DFT results

SmSF (100) (space group P4/nmm, No. 129), 5.8-Å-thick slab / PBEsol / near-Fermi-level density of states (DOS, window half-width ≈ 0.2 eV) 2.723 states/eV per atom / electron spin polarization in an energy window around E_F 99.77 % / maximum local spin moment 5.184 Bohr magnetons
La6CN2 (space group P-1), (001) surface, 8.3 Å film / PBEsol (remark: doubtful) / near-Fermi-level density of states (DOS, window half-width ≈ 0.2 eV) 1.139 states/eV per atom
MgZrSb2 (space group P-3m1), Cu substituting for Mg, 1 in 9 / LDA (remark: doubtful: it includes the strain energy of another functional's geometry) / energy of substitution 1.17 eV
MgOsO4 (space group Cmmm), (010) surface, 16.2 Å film / SevenNet-0+D3(BJ) (machine-learned potential) / surface energy per unit area 0.71 J m-2
CaMg5P4 (space group P-3m1) / PET-MAD-S 1.6+D3(BJ) (machine-learned potential) / isotropic shear modulus μ (Hill approximation) 42.02 GPa / isotropic Young's modulus in the Voigt–Reuss–Hill (VRH) scheme 103.3 GPa / elastic stiffness c11 130.4 GPa / elastic stiffness c12 45.99 GPa / elastic stiffness c13 30.18 GPa / elastic stiffness c33 106.2 GPa
Sc4FeRh3 (space group I4/mmm) / r2SCAN / elastic stiffness c33 264.9 GPa / elastic stiffness c44 59.82 GPa / Poisson's ratio (Voigt–Reuss–Hill average) 0.293 / polycrystalline longitudinal sound velocity 5.811 km s⁻¹ / polycrystalline transverse sound velocity 3.144 km s⁻¹ / θ_D from elastic constants 413.5 K
spinel ZnAl2Se4 / r2SCAN / cell volume per atom 21.2 Å3/atom [lab value: ZnAl2Se4 (I-4): volume 23.58 Å³/atom (diffraction)]
ordered Hg0.5Zn0.5S0.5Te0.5 (space group P-4m2, No. 115), As substitutional on Te (AsTe) (next to 4 Hg), sublattice concentration 1/8 / r2SCAN (remark: doubtful) / total spin magnetic moment of the cell 0.365 Bohr magnetons / maximum local spin moment 0.096 Bohr magnetons
RuPtAl4 (space group R-3m) / PET-OMAD-S (machine-learned potential) / elastic stiffness c44 49.33 GPa / Poisson's ratio (Voigt–Reuss–Hill average) 0.330 / polycrystalline longitudinal sound velocity 5.292 km s⁻¹ / polycrystalline transverse sound velocity 2.665 km s⁻¹ / θ_D from elastic constants 347.4 K
Na2SnI3Cl (space group Amm2, No. 38) / PBEsol / E_form -1.19 eV/atom
ordered GaSe0.375S0.625 (space group P1, No. 1) / GW (G₀W₀@r2SCAN) / calculated largest eigenvalue gap in the neighborhood of the Fermi level 2.266 eV / calculated occupied-unoccupied gap 2.266 eV
ordered BaSe0.5Te0.5 (space group Pmmn, No. 59) / PET-OMAD-S (machine-learned potential) / E_form -1.88 eV/atom